{"compound": "BaCu8P4", "space_group": "I4/m", "method": "DFT-PBE", "density [g/cm³]": 6.31, "energy above competing phases [meV/atom]": -22, "cohesive energy [eV/atom]": 3.69, "states at Fermi level [per eV per atom]": 0.32}
{"compound": "double perovskite Cs2BiInBr6", "method": "DFT (r2SCAN)", "volume [Å³ per atom]": 41}
{"compound": "SrSb", "space_group": "P63/mmc", "method": "DFT (r2SCAN)", "formation energy [eV per atom]": -1.1}
{"compound": "Na(HF)2F·H2O", "space_group": "C2221", "method": "r2SCAN+rVV10", "net magnetic moment [μB per atom]": 0.0}
{"compound": "LiLaGdSbTe2", "space_group": "Cmcm", "method": "DFT (r2SCAN)", "largest atomic moment [μB]": 7.03, "magnetisation [T]": 0.00, "lead of parallel spins over the best other order [meV per magnetic atom]": -1}
{"compound": "Ni2InRuO6", "space_group": "R3", "method": "r2SCAN+U", "density [g/cm³]": 6.62, "energy above competing phases [meV/atom]": 10}
{"compound": "CaWMoO7", "space_group": "P1", "method": "hybrid DFT (HSE06)", "calculated band gap [eV]": 3.6}
{"compound": "Os2SiB2", "space_group": "Cmmm", "method": "DFT (r2SCAN)", "volume [Å³ per atom]": 11}
{"compound": "zircon-type ScVO4", "method": "r2SCAN+rVV10", "net magnetic moment [μB per atom]": 0.0}
{"compound": "Cs2AgSbCl6 double perovskite", "space_group": "Fm-3m", "method": "DFT (r2SCAN)", "net magnetic moment [μB per atom]": 0.0}
{"compound": "ScSbTe", "space_group": "P4/nmm", "method": "DFT (r2SCAN)", "volume [Å³ per atom]": 26}
{"compound": "CaIrSb", "space_group": "P-62m", "method": "DFT (r2SCAN)", "net magnetic moment [μB per atom]": 0.0}
{"compound": "Mg5Cd4Bi6", "space_group": "C2/m", "method": "DFT (r2SCAN)", "volume [Å³ per atom]": 30}
{"compound": "K4Li3As7Te7O42", "space_group": "P312", "method": "r2SCAN+rVV10", "volume [Å³ per atom]": 13}
{"compound": "Au3Zn", "space_group": "I4/mmm", "method": "DFT (r2SCAN)", "volume [Å³ per atom]": 17, "measured": "Au3Zn (Cmce): volume = 16.26 Å³/atom (diffraction)"}
{"compound": "GdScAl6", "space_group": "Fm-3m", "method": "DFT (r2SCAN)", "density [g/cm³]": 4.16, "cohesive energy [eV/atom]": 4.13, "states at Fermi level [per eV per atom]": 0.272}
{"compound": "CoTeO4", "space_group": "I41md", "method": "r2SCAN+rVV10", "density [g/cm³]": 6.31, "cohesive energy [eV/atom]": 4.33, "states at Fermi level [per eV per atom]": 0.239}
{"compound": "RbNp3O8", "space_group": "Cm", "method": "DFT (r2SCAN)", "volume [Å³ per atom]": 18}
{"compound": "ZrVF6", "space_group": "Fm-3m", "method": "r2SCAN+U", "formation energy [eV per atom]": -3.7}
{"compound": "NaAgS", "space_group": "Fddd", "method": "hybrid DFT (HSE06)", "calculated least direct gap [eV]": 3.04}
{"compound": "ZnMn2Se4", "space_group": "Fd-3m", "system": "transition: Curie", "method": "PBE linear response, mean field", "mean-field Curie temperature by linear response [K]": 302}
{"compound": "Na2S", "space_group": "C2/c", "method": "DFT (r2SCAN)", "calculated least direct gap [eV]": 2.40}
{"compound": "BaMn2O4", "space_group": "P21/c", "method": "r2SCAN+U+rVV10", "largest atomic moment [μB]": 3.22, "magnetisation [T]": 0.00, "lead of parallel spins over the best other order [meV per magnetic atom]": -84}
{"compound": "Cu3ScAl4O12", "space_group": "Im-3", "method": "DFT (r2SCAN)", "net magnetic moment [μB per atom]": 0.0}